DFT results

trigonal C1 N2 Ta2 Ti1 in P3̄m1 by DFT (LDA) => computed band gap 0.0 eV
monoclinic Ag1 Hf1 Nb1 O5 in C2/c by DFT (r2SCAN) => me* 0.51 m0
monoclinic ordered Zr₀.₂₅Ti₀.₇₅Si₀.₅Ge₀.₅ in Pm by SevenNet-0 (machine-learned potential) => lowest ω_opt(Γ) (< 0 if imaginary) 102.2 1/cm
cubic Cs3 H1 O4 S1 in P4̄3m by B1WC => atomic volume 23 Å^3/atom
tetragonal Co1 Sc1 Zn1 Zr1 in P4mm by WC => average DOS within approximately ±0.2 eV of the Fermi level 0.775 states/eV per atom, mean magnitude of the group velocity on the Fermi surface 2.600 10⁵ m/s, spin polarisation near the Fermi level 0.91 %, maximum site-projected spin moment 0.817 μB
orthorhombic ordered Sc₀.₅In₀.₅N in Amm2 by hybrid DFT (HSE06) => computed Eg (direct) 2.211 eV
cubic Hg1 K1 Te1 Tl1 in F4̄3m by PET-OMat-S (machine-learned potential) => G_VRH 4.35 GPa, E_VRH 12.01 GPa, C11 25.60 GPa, C12 12.67 GPa, C44 3.32 GPa, Poisson's ratio (Hill) 0.382
P in P2/m, +1% uniaxial strain along [010], other dimensions held by rVV10 => strain energy per atom 1.111 meV atom⁻¹, uniaxial stress (tension positive) 1.722 GPa
orthorhombic O8 Ru3 Ti1 in Immm by hybrid DFT (HSE06) => computed band gap 0.0 eV
trigonal Cs4 Pb1 Sb4 Sn3 in P3m1 by DFT-PBEsol => harmonic mean of the directional hole effective masses 0.198 m0, G_VRH 11.71 GPa, E_VRH 29.88 GPa, C11 43.78 GPa, C12 14.06 GPa, C13 14.90 GPa
trigonal cadmium selenide in P3₁21 by DFT (LDA) => atomic volume 24 Å^3/atom [measured: CdSe (P63mc): volume 28.05 Å³/atom (diffraction)]
Cu4TiSe4 in I-42m by PET-OMat-S (machine-learned potential) => E_form -0.5 eV atom⁻¹
monoclinic Ag1 S4 Sn2 Y1 in P2/m by PET-OMat-S (machine-learned potential) => atomic volume 23 Å^3/atom
tetragonal Cu1 Nb1 in P4/mmm by PET-OMat-S (machine-learned potential) (remark: without LO-TO splitting) => ω_max(Γ) 225 1/cm
orthorhombic Al1 N3 Y2 in Immm by DFT-PBEsol => maximum phonon frequency at Γ (simulation cell) 623.7 1/cm
tetragonal Al1 Ni4 Zn3 in I4/mmm by vdW-DF3-opt2 => atomic volume 12 Å^3/atom
Zr2C in P-3m1 by hybrid DFT (HSE06) => atomic volume 17 Å^3/atom
orthorhombic Cs2 Li2 Se4 Zr1 in C222 by vdW-DF2 => E_form -1.6 eV atom⁻¹
tetragonal Al3 Nb1 Rh2 in P4/mmm by DFT (LDA) (remark: doubtful: it includes the strain energy of another functional's geometry) => E_form -0.8 eV atom⁻¹
MgZnSn2As4 in I-4, -1% biaxial strain in the (100) plane by DFT (r2SCAN) => c-axis lattice parameter 11.78 Å, theoretical density 4.963 g cm⁻³, avg. NN distance rNN 2.524 Å, minimum first-shell distance around Zn 2.474 Å, maximum first-shell Zn–neighbour separation r_max 2.475 Å, out-of-plane strain normal to (100) 1.078 %
monoclinic Ba1 Pb3 S5 Se1 Sr2 in Cm by DFT (r2SCAN) => atomic volume 29 Å^3/atom
trigonal Cr6 S1 in P3̄1m by DFT (r2SCAN) (remark: doubtful) => c-axis lattice parameter 4.577 Å
orthorhombic Hf4 N1 in Cmmm by DFT (r2SCAN) => theoretical density 13.04 g cm⁻³, avg. NN distance rNN 2.229 Å, lattice parameter along the a axis 7.478 Å, unit cell dimension b 7.603 Å, c-axis lattice parameter 3.261 Å, average first-shell bond length around the Hf site 2.233 Å
orthorhombic Cl1 I3 Rb2 Zn1 in Immm by DFT-PBEsol => harmonic mean of the directional hole effective masses 1.758 m0, G_VRH 5.33 GPa, E_VRH 14.39 GPa, Poisson's ratio (Hill) 0.351, longitudinal wave velocity of the polycrystalline aggregate 2.334 km/s
monoclinic C2 Cr1 N4 Nb4 V1 in Cm, (100) in-plane biaxial strain of -3% by hybrid DFT (HSE06) => average DOS within approximately ±0.4 eV of the Fermi level 0.242 states/eV per atom, strain energy per atom 44.31 meV atom⁻¹, half-trace of the in-plane stress tensor (compression negative) -24.83 GPa
tetragonal Ag1 O4 Sc1 Sr2 in P4/mmm by DFT (r2SCAN) => computed band gap 2.3 eV
orthorhombic C1 Hf1 In1 Ti1 V1 in Pmmm by DFT (r2SCAN) => average DOS within approximately ±0.4 eV of the Fermi level 0.661 states/eV per atom, maximum phonon frequency at Γ (simulation cell) 673.7 1/cm
orthorhombic As2 In3 P2 Sb1 in Amm2 by DFT (r2SCAN) => E_form -0.1 eV atom⁻¹
Na4KI5 in Immm by DFT (r2SCAN) => E_form -1.6 eV atom⁻¹
hexagonal Mg1 Se2 Sn1 in P6₃mc, uniaxial strain ε = +0.8% along [11̄00] by r2SCAN+rVV10 (remark: without LO-TO splitting) => ω_max(Γ) 305 1/cm
Fe3Co4Ge in P4/mmm by hybrid DFT (HSE06) => lowest ω_opt(Γ) (< 0 if imaginary) 168.6 1/cm
tetragonal Al1 Cd1 In1 Se4 in I4̄ by mTASK (remark: doubtful) => harmonic mean of the directional hole effective masses 0.507 m0